| Crystal | Space group | System | Method | Remark | Result | observed |
|---|---|---|---|---|---|---|
| ordered Ge<sub>0.25</sub>Sn<sub>0.75</sub>O<sub>2</sub> | No. 115 | - | SevenNet-0 (machine-learned potential) | - | E<sub>form</sub> -1.59 eV per atom | - |
| NaTi<sub>2</sub>CAs | No. 99 | - | DFT (PBE) | doubtful | density of electronic states g(E) within roughly 0.2 eV on either side of the Fermi level 0.424 states/eV per atom | - |
| h-boron nitride | - | - | HSE06@PBE | - | calculated lowest direct band-gap energy E<sub>dir</sub> 4.842 eV | BN (hexagonal (layered), P63/mmc): smallest direct gap 6.42 eV (film, 300 K, photocurrent excitation spectroscopy) |
| Ca<sub>2</sub>N (dicalcium nitride) | No. 166 | - | vdW-DF-cx | without LO-TO splitting | ω<sub>max</sub>(Γ) 413 cm^-1 | - |
| ordered PbSe<sub>0.5</sub>Te<sub>0.5</sub> | No. 12 | P2/m order with 50% unlike pairs | GFN1-xTB (tight binding) | - | average volume per atom 28.0 Å³ per atom | - |
| ThCu<sub>2</sub>Sn<sub>2</sub> | No. 129 | +2% biaxial strain in the (001) plane, other dimensions held | DFT (PBEsol) | doubtful | density of electronic states g(E) within roughly 0.2 eV on either side of the Fermi level 0.344 states/eV per atom | - |
| Ta<sub>3</sub>Ge<sub>4</sub>Si<sub>2</sub> | No. 21 | - | DFT (r2SCAN) | - | distance from tantalum to the furthest atom in its first coordination sphere 2.904 Å | - |
| SnHfS<sub>2</sub>Se<sub>2</sub> | - | two-dimensional structure | DFT (PBEsol) | - | mean nearest-neighbor separation 2.564 Å; vertical distance between the top and bottom atoms 3.078 Å; a-axis lattice constant 3.660 Å; cell parameter along the b axis 6.503 Å; ⟨d⟩ from the Hf site to its 6 NNs 2.609 Å | - |
| HfMn<sub>6</sub>Sn<sub>6</sub> | No. 191 | +1.5% biaxial strain in the (0001) plane | DFT (PBE) | - | a-axis lattice constant 5.475 Å; c 8.908 Å; crystal density 8.764 g/cc; mean nearest-neighbor separation 2.752 Å; shortest center-to-vertex distance in the Mn coordination polyhedron 2.712 Å; distance from manganese to the furthest atom in its first coordination sphere 2.830 Å | unstrained HfMn6Sn6 (P6/mmm): a = 5.449, c = 8.977 Å (300 K, neutron powder diffraction) |
| CdNiFe<sub>4</sub>O<sub>8</sub> | No. 160 | - | DFT (r2SCAN) | - | maximum spin magnetic moment on a single atom 4.100 Bohr magnetons | - |
| BaTiO<sub>2</sub>Te | No. 107 | - | MACE-MPA-0 (machine-learned potential) | - | average volume per atom 19.1 Å³ per atom | - |
| Hf2TaNbC4 | P2/m | - | DFT (PBEsol) | - | density of electronic states g(E) within roughly 0.4 eV on either side of the Fermi level 0.288 states/eV per atom | - |